Calculations on Yb2SiO4 (C2/m) with r2SCAN yield a volume of 12.5 Å3/atom.
Calculations on tetragonal calcium difluoride (I4/mmm) with PBE yield a volume of 12.4 Å3/atom. When CaF2 (Fm-3m) is measured, the volume is 13.59 Å³/atom (298 K, diffraction).
Calculations on orthorhombic rhodium(III) oxide hydroxide (Pmn2<sub>1</sub>) with r2SCAN+D4 yield a volume of 8.2 Å3/atom.
Calculations on trigonal Mg<sub>3</sub>BaKAs<sub>3</sub> (P3m1) with r2SCAN+rVV10 yield a volume of 28.1 Å3/atom.
Calculations on monoclinic Al<sub>3</sub>V<sub>7</sub> (Cm) with r2SCAN yield a volume of 14.3 Å3/atom.
With r2SCAN+U, we obtain for orthorhombic MnGeO<sub>4</sub> (Cmmm) a volume of 9.3 Å3/atom.
With r2SCAN, we obtain for tetragonal MnRbI<sub>3</sub> (I4/mcm) a volume of 38.1 Å3/atom.
Calculations on cubic ytterbium(II) telluride (F-43m) with PBE yield a volume of 44.4 Å3/atom. In the lab, YbTe (Fm-3m) shows a volume of 32.25 Å³/atom (diffraction).